Computed values

Compound	Space group	System	Theory	Remark	Result	experimental value
AuAlTe2	I-42d	-	optPBE-vdW	-	lowest ω_opt(Γ) (< 0 if imaginary) 10.45 cm-1	-
tetragonal FeSn2	I4/mcm	-2.4% biaxial strain in the (001) plane, other dimensions held	r²SCAN+rVV10	-	electronic DOS in a window of about ±0.2 eV centered on the Fermi energy 0.433 states/eV per atom; electron spin polarization in an energy window around EF -9.11 %; highest spin magnetic moment among all atomic sites 2.141 Bohr magnetons	unstrained FeSn2 (I4/mcm): ordered moment = 1.7 μB (for Fe, 5 K, magnetic structure in MAGNDATA)
monoclinic SnGeSe2	P2_1/c	-	r²SCAN0	-	calculated band gap 2.09 eV	-
orthorhombic Y3TaO7	Cmcm	-	HSE12s	-	calculated minimum vertical band gap 5.469 eV	-
tetragonal LuRhIn5	P4/mmm	-	r2SCAN	without LO-TO splitting	highest optical phonon frequency at Γ 192 cm-1	-
cubic Zn4P6N12S	I-43m	-4.5% uniaxial strain along [111], other dimensions held	PBEsol	doubtful: the result may have an error that comes from the set-up or the analysis	me* 1.12 m_e	-
rhombohedral NaIn4I5	R-3m	+1.2% biaxial strain in the (0001) plane	HLE17	-	calculated band gap 2.66 eV	-
monoclinic Ag4Zn2TiGeTe8	C2	-	HSE06	-	calculated minimum vertical band gap 1.315 eV	-